trigonal BaTlGeH in No. 156 was studied in HSE06, where its theoretical lowest direct bandgap equals 0.23 eV.
CuAsO4 in C2/c was studied in r2SCAN+rVV10, where its theoretical lowest direct bandgap equals 1.32 eV.
Within HSE06, tetragonal TlBrCl in No. 80 is found to have a theoretical lowest direct bandgap of 2.76 eV.
As measured, BeO (P63mc) has a band gap of 10.4 eV. tetragonal BeO in No. 136 was studied in HSE06, where its theoretical lowest direct bandgap equals 9.22 eV.
orthorhombic Cd2SiO4 in No. 70 was studied in HSE06, where its theoretical lowest direct bandgap equals 3.36 eV.
Within HSE06, orthorhombic Na3VO4 in No. 62 is found to have a theoretical lowest direct bandgap of 5.34 eV.
Experiment gives PbHfO3 (perovskite, Pbam) a band gap of 3.4 eV (optical measurement). Within HSE06, orthorhombic PbHfO3 in No. 33 is found to have a theoretical lowest direct bandgap of 3.88 eV.
rhombohedral Ce2Th3N6H2 in No. 166 was studied in HSE06, where its theoretical lowest direct bandgap equals 2.24 eV.
Within HSE06, thortveitite-type Cd2V2O7 is found to have a theoretical lowest direct bandgap of 4.21 eV.
Within r2SCAN, triclinic CaCeBi2O6 in No. 2 is found to have a theoretical lowest direct bandgap of 2.10 eV.
Within HSE06+D3, sulvanite Cu3NbS4 in P-43m is found to have a theoretical lowest direct bandgap of 3.15 eV, a D_calc of 4.31 g cm⁻³ and an energy relative to competing phases of 8 meV atom⁻¹.
Within HSE06, monoclinic RbI5 in No. 9 is found to have a theoretical lowest direct bandgap of 2.15 eV.
orthorhombic V2MoO8 in No. 31 was studied in HSE06, where its theoretical lowest direct bandgap equals 2.99 eV.
tetragonal K2Li4O3 in No. 139 was studied in r2SCAN, where its theoretical lowest direct bandgap equals 3.77 eV.
Within HSE06, trigonal CsCe2N3 in No. 164 is found to have a theoretical lowest direct bandgap of 2.16 eV.
monoclinic Al3BO6 in No. 4 was studied in HSE06, where its theoretical lowest direct bandgap equals 7.77 eV.